{"compound": "Bi2Se2ICl", "space_group": "P3m1", "method": "HSE06+D3", "unit-cell parameter a [Å]": 4.160, "c-axis length [Å]": 26.34, "theoretical density [g/cc]": 6.209, "average nearest-neighbor distance [Å]": 2.916}
{"compound": "RuPtAl2", "space_group": "P4/mmm", "method": "r2SCAN", "formation energy per atom [eV per atom]": -1.02}
{"compound": "Fe3Pt", "space_group": "P4/mmm", "method": "LDA", "remark": "doubtful: it includes the strain energy of another functional's geometry", "formation energy per atom [eV per atom]": -0.01}
{"compound": "post-perovskite manganese metagermanate", "method": "HSE06", "remark": "not the ground state", "net magnetic moment μ [μB per atom]": 1.00}
{"compound": "HfZr2TiO8", "space_group": "C222", "system": "+3% equibiaxial strain in (010)", "method": "PBEsol", "unit-cell parameter a [Å]": 5.723, "lattice constant b [Å]": 10.01, "c-axis length [Å]": 5.730, "theoretical density [g/cc]": 5.430, "average nearest-neighbor distance [Å]": 2.025, "shortest bond length from O to its first coordination sphere [Å]": 1.981}
{"compound": "La2CoCuGe2", "space_group": "P-6m2", "method": "r2SCAN", "DOS near EF (about ±0.2 eV) [states/eV per atom]": 0.813}
{"compound": "Ba2ScFeO6", "space_group": "P4/mmm", "system": "spins parallel", "method": "rVV10", "computed band-gap energy [eV]": 0.00}
{"compound": "UO3", "space_group": "P212121", "system": "+1.8% shear strain between [100] and [010]", "method": "r2SCAN", "computed band-gap energy [eV]": 2.29, "measured": "unstrained UO3 (Pm-3m): band gap = 2.17 eV (experimental value quoted from Idriss)"}
{"compound": "Ti3S4SeTe", "space_group": "P3m1", "system": "at 8 GPa", "method": "r²SCAN+D3(BJ)", "DOS near EF (about ±0.2 eV) [states/eV per atom]": 0.301}
{"compound": "Sn2Pb3STe4", "space_group": "C2/m", "method": "HSE06", "computed lowest direct band-gap energy E_dir [eV]": 0.692}
{"compound": "Pt2Ni3TiAl6", "space_group": "Amm2", "system": "+2.25% [100] uniaxial strain, lateral dimensions fixed", "method": "PBEsol", "strain-induced change in total energy [meV per atom]": 4.774, "tension-positive uniaxial stress [GPa]": 4.912}
{"compound": "La4Y2Ge3Se3", "space_group": "Cm", "method": "PET-OMAD-S (machine-learned potential)", "θD from the mean sound velocity [K]": 212.6}
{"compound": "Na2AuGaF6", "space_group": "C2/m", "system": "-0.5% equibiaxial strain in (100)", "method": "HSE06+BSE", "binding energy E_bind of the lowest momentum-direct exciton [eV]": 3.138}
{"compound": "ZrNi4S4", "space_group": "I-42m", "method": "PBEsol", "volume per atom [A^3/atom]": 16.2}
{"compound": "Cu4Ag2Al9", "space_group": "C2/m", "system": "+1.5% strain applied along the [010] axis", "method": "r2SCAN", "computed band-gap energy [eV]": 0.00}
{"compound": "rock-salt CdTe", "space_group": "Fm-3m", "system": "-1.5% biaxial strain in the (111) plane", "method": "LAK", "DOS near EF (about ±0.2 eV) [states/eV per atom]": 0.416, "mean carrier speed at the Fermi energy [10⁵ m/s]": 4.557, "strain-induced change in total energy [meV per atom]": 3.144, "average in-plane normal stress (+ tensile, − compressive) [GPa]": -1.138}
{"compound": "C6H4N2Se", "space_group": "P2_1/c", "method": "SOGGA11", "remark": "doubtful", "average electron effective mass [m0]": 4.05}
{"compound": "GaSCl", "space_group": "Amm2", "method": "r²SCAN+D3(BJ)", "computed lowest direct band-gap energy E_dir [eV]": 3.210}
{"compound": "W3Mo4", "space_group": "Fmm2", "method": "PBEsol", "formation energy per atom [eV per atom]": 0.00}
{"compound": "CoNi2Cu3Al6", "space_group": "Pm", "system": "+4.5% biaxial strain in the (001) plane", "method": "PBEsol", "DOS near EF (about ±0.4 eV) [states/eV per atom]": 0.356, "highest spin magnetic moment among all atomic sites [Bohr magnetons]": 0.000, "strain-induced change in total energy [meV per atom]": 32.29, "average in-plane normal stress (+ tensile, − compressive) [GPa]": 9.132}
{"compound": "CoPt3", "space_group": "P4/mmm", "method": "OFR2", "DOS near EF (about ±0.2 eV) [states/eV per atom]": 1.092, "mean carrier speed at the Fermi energy [10⁵ m/s]": 3.920, "spin polarization ratio near the Fermi energy [%]": -17.39, "highest spin magnetic moment among all atomic sites [Bohr magnetons]": 2.028, "measured": "CoPt3 (L1_2 ordered, Pm-3m): ordered moment = 1.64 μB (for Co, bulk, chemically ordered, polarized neutron scattering)"}
{"compound": "Pd3In", "space_group": "Pm-3m", "system": "+1.6% strain applied along the [111] axis", "method": "MS2", "computed band-gap energy [eV]": 0.00}
{"compound": "InGa2B2Bi5", "space_group": "R3m", "system": "+1.2% biaxial strain in the (0001) plane", "method": "PBEsol", "DOS near EF (about ±0.2 eV) [states/eV per atom]": 0.199, "average in-plane normal stress (+ tensile, − compressive) [GPa]": 1.008}
{"compound": "P4SiSe8", "space_group": "F-43m", "method": "MS-B86bl", "formation energy per atom [eV per atom]": 0.07}